Within PBEsol with the coupling to phonons, cubic Y4MgAg3 intermetallic [No. 229] is found to have a linear specific heat coefficient of 23.22 mJ/(mol K²).
rhombohedral GePbTe2 [No. 160] was studied in hybrid DFT (HSE06), where its computed energy band gap equals 1.08 eV.
Within B3LYP, cubic copper chloride (CuCl) [No. 225] is found to have a computed energy band gap of 2.36 eV. Measurements on CuCl (phase not stated) find a band gap of 3.43 eV (4.2 K).
Within DFT (r2SCAN), 1T-NbSe2 [No. 164] is found to have a mean atomic volume of 23.1 Å3/atom. Experimentally, NbSe2 (P-6m2) has a volume of 22.24 Å³/atom (diffraction).
Within DFT (r2SCAN), tetragonal AcBi2ClO4 [No. 123] is found to have a mean atomic volume of 18.6 Å3/atom.
trigonal F6HfHg3Te2 [No. 164] was studied in hybrid DFT (HSE06), where its computed energy band gap equals 3.31 eV.
trigonal yttrium zinc tin hydride (YZnSnH) [No. 156] was studied in DFT (r2SCAN), where its total magnetic moment per atom equals 0.00 μB/atom.
trigonal BiIPo [No. 164] was studied in rev-vdW-DF2, where its total magnetic moment per atom equals 0.00 μB/atom.
monoclinic cesium lithium hafnium telluride (Cs2Li2HfTe4) [No. 12] was studied in hybrid DFT (HSE06), where its computed energy band gap equals 1.15 eV.
rhombohedral Bi2Po2Se [No. 166] was studied in r2SCAN with spin-orbit coupling, where its r²SCAN bandgap E_g with SOC equals 0.00 eV and its r2SCAN topological gap equals 0.00 eV.
orthorhombic BeCa4N6Si2 [No. 70] was studied in DFT (r2SCAN), where its mean atomic volume equals 12.9 Å3/atom.
cubic thorium indium nitride (Th3InN) [No. 221] was studied in the learned potential PET-MAD, at its own relaxed structure and not DFT's, where its volume after relaxation with a machine learning potential equals 24.67 Å3/atom, its E_f (MLIP energies, MLIP-relaxed geometries) equals -0.954 eV per atom and its MLIP energy above competing phases (MLIP-relaxed structures) equals -10 meV atom⁻¹.
tetragonal cesium lithium sulfide (CsLiS) [No. 129] (gap: G0W0) was studied in the Bethe-Salpeter equation (on r2SCAN's bands, from G0W0's gap), where its computed E_opt (lowest bright exciton, QP gap from G0W0) equals 3.98 eV.
Sr2ZnP2 [Ibam] was studied in hybrid DFT (HSE06), where its computed energy band gap equals 1.41 eV.
Within DFT (PBE), orthorhombic lutetium selenide (LuSe3) [No. 63] is found to have a density ρ of 6.95 g/cm³, a ΔE vs. competing phases of 29 meV atom⁻¹, a cohesive energy of the solid of 4.11 eV per atom and a DOS(E_F) of 0.18 per eV per atom.
LiNiAlSi [F-43m] was studied in DFT (PBEsol), where its density ρ equals 4.29 g/cm³ and its DOS(E_F) equals 0.21 per eV per atom.
tetragonal magnesium osmium hydride (MgOsH8) [No. 121] was studied in hybrid DFT (HSE06), where its computed lowest direct bandgap equals 3.70 eV.
orthorhombic lithium thallium oxide (LiTlO) [No. 59] was studied in hybrid DFT (HSE06), where its computed energy band gap equals 1.36 eV.
Within r2SCAN+rVV10, harmonic, orthorhombic sodium gold telluride (NaAuTe) [No. 62] (element: Na) is found to have a lowest Γ-point optical phonon frequency (r2SCAN, negative if imaginary) of 24 cm-1, a highest Γ-point phonon frequency without LO-TO splitting (r2SCAN) of 193 cm-1, a lowest phonon frequency at cell-doubling wave vectors from r2SCAN (negative values denote imaginary modes) of 21 cm-1, a r2SCAN most negative phonon frequency (0 if no imaginary modes) of 0 cm-1, a r²SCAN maximum phonon frequency ω_max of 196 cm-1 and a mode-averaged phonon frequency ω_avg from the r2SCAN meta-GGA of 95 cm-1.
trigonal thallium gallium selenide (TlGaSe) [No. 164] was studied in DFT (r2SCAN), where its width of the hyperbolic energy window equals 0.17 eV, its chroma equals 24, its perceptual lightness L* equals 70, its CIELAB red–green component equals 7, its CIE b* equals 24 and its minimum principal-axis plasma energy ħω_p,min equals 0.06 eV.
Within hybrid DFT (HSE06), rhombohedral thallium bismuth sulfide (TlBiS2) [No. 166] is found to have a computed energy band gap of 0.83 eV. In the lab, it shows a band gap of 0.4 eV.
Ac4MgAlSi6 [P63/mmc] was studied in DFT (r2SCAN), where its total magnetic moment per atom equals 0.00 μB/atom.
orthorhombic lanthanum beryllium oxide (La2BeO4) [No. 62] was studied in DFT (r2SCAN), where its ε(0) equals 15.3.
Within DFT (r2SCAN), hexagonal zirconium rhodium silicide (ZrRhSi) [No. 189] is found to have a density ρ of 7.71 g/cm³, a cohesive energy of the solid of 6.39 eV per atom and a DOS(E_F) of 0.64 per eV per atom.